ilmenite CdTiO3 in R-3 by HSE06 -> mean atomic volume 12 Å³/atom; vs experiment: volume 11.85 Å³/atom (diffraction)
Ru3P2 in P-3m1, compare: mixture by BEEF-vdW against the same mixture relaxed again -> BEEF-vdW energy relative to the mixture of competing phases -21 meV atom⁻¹
Gd7BiNb8O32 in C2 by r2SCAN -> K0 142 GPa
CuBC4N4 in P-43m, (110) face by r2SCAN -> VBM depth below vacuum 7.3 eV
Zr7TiO16 in P1 by HSEsol -> calculated Eg 4.8 eV
ThIrSn in P-62m by r2SCAN -> net magnetic moment μ 0.0 μB per atom
tetragonal scheelite BiVO4 by HSE06 -> calculated Eg 3.3 eV
half-Heusler CaAuBi, compare: mixture by PBEsol -> V0 (PBEsol) 26.73 Å³/atom, PBEsol formation energy -0.744 eV per atom; vs experiment: volume 26.80 Å³/atom (diffraction)
CeAgSb2 in P4/nmm by r2SCAN -> mean atomic volume 26 Å³/atom; vs experiment: volume 25.53 Å³/atom (diffraction)
Pt5GeP in P4/mmm, (001) face by r2SCAN -> surface energy per unit area 0.8 J m⁻²
La2NiP in Cmcm by r2SCAN -> calculated Eg 0.0 eV
LaSc3Se6 in P21/m by HSE06 -> calculated Eg 1.0 eV
ZnInGaSe4 in I-4 by r2SCAN+rVV10 -> G 23 GPa, modulus of elasticity in tension 58 GPa
Na2Ga4O7 in P-31m by r2SCAN+rVV10 -> mean atomic volume 11 Å³/atom
Mn4Co3 in R-3, (10-10) face by r2SCAN -> surface energy per unit area 2.4 J m⁻²
NaNi6Ge4 in R-3m by r2SCAN -> net magnetic moment μ 0.0 μB per atom